{"formula": "HoPd2Pb", "sg": "Pmmn", "xc": "r²SCAN", "density [g cm⁻³]": 12.28, "energy relative to competing phases [meV/atom]": 17, "N(EF) [per eV per atom]": 0.45}
{"formula": "NaTh2S6 (sodium thorium sulfide)", "sg": "Pmm2", "xc": "r2SCAN+rVV10, for the best-conducting or the mean polarisation", "photon energy for an interband contribution of 1 to the imaginary permittivity (light polarized along the best-conducting direction or polarization-averaged) [eV]": 1.41, "ħω_p of the lowest plasmon (most conductive polarisation or polarisation average) [eV]": 1.83}
{"formula": "Pt3HgTl2", "sg": "P6/mmm", "xc": "r²SCAN", "heat of formation [eV per atom]": -0.14}
{"formula": "PtZrSe4 (platinum zirconium selenide)", "sg": "R-3m", "xc": "r2SCAN+rVV10", "volume per atom [Å^3/atom]": 24.3}
{"formula": "Ca2GaGe (calcium gallium germanide)", "sg": "Amm2", "xc": "r²SCAN", "volume per atom [Å^3/atom]": 25.4}
{"formula": "sodium metaborate", "sg": "R-3c", "xc": "PBEsol", "density [g cm⁻³]": 2.51, "experimental value": "density 2.464 g/cm³ (hexagonal)"}
{"formula": "Pd3Te4 (palladium telluride)", "sg": "Pm-3m", "xc": "PBEsol", "calculated band gap [eV]": 0.00, "experimental value": "Pd1.5Te2 (alloy): band gap 0 eV (a metal, no gap)"}
{"formula": "LaSiP3", "sg": "P21/c", "xc": "r²SCAN", "magnetic moment per atom [μB per atom]": 0.00}
{"formula": "BaCaZnP2 (barium calcium zinc phosphide)", "sg": "Cmc21", "xc": "r²SCAN", "volume per atom [Å^3/atom]": 24.9}
{"formula": "RbAc2CuTeSe3", "sg": "Cmcm", "case": "element: Cu", "xc": "PBEsol, harmonic", "minimum PBEsol ω_opt at Γ (< 0 if imaginary) [1/cm]": 25, "PBEsol maximum zone-center phonon frequency without the nonanalytic term [1/cm]": 203, "lowest phonon frequency at cell-doubling q-points (PBEsol, negative if imaginary) [1/cm]": 16, "PBEsol minimum phonon frequency ω_min (negative if imaginary, otherwise set to 0) [1/cm]": 0, "ω_max (PBEsol phonons) [1/cm]": 208, "average phonon wavenumber in GGA-PBEsol [1/cm]": 98}
{"formula": "PbBiAlTe4 (lead bismuth aluminum telluride)", "sg": "P-3m1", "xc": "r2SCAN+rVV10", "magnetic moment per atom [μB per atom]": 0.00}
{"formula": "copper cadmium germanium sulfide", "sg": "P-42c", "xc": "r²SCAN", "volume per atom [Å^3/atom]": 19.9, "experimental value": "Cu2CdGeS4 (Pmn21): volume 19.85 Å³/atom (diffraction)"}
{"formula": "CaPb3Br8 (calcium lead bromide)", "sg": "R-3m", "xc": "HSE06", "calculated band gap [eV]": 3.43}
{"formula": "chromium oxybromide", "sg": "Pmmn", "xc": "r2SCAN+rVV10", "calculated Eg^dir [eV]": 1.56}
{"formula": "Ir2AlGe2 (iridium aluminum germanide)", "sg": "P-3m1", "case": "element: Ge", "xc": "PBEsol, harmonic", "single-axis r.m.s. vibration amplitude of germanium at 298 K calculated with the PBEsol functional [Å]": 0.079}
{"formula": "ordered Ba1.5Ca0.5Pt", "sg": "R3m", "xc": "r²SCAN", "volume per atom [Å^3/atom]": 41.9}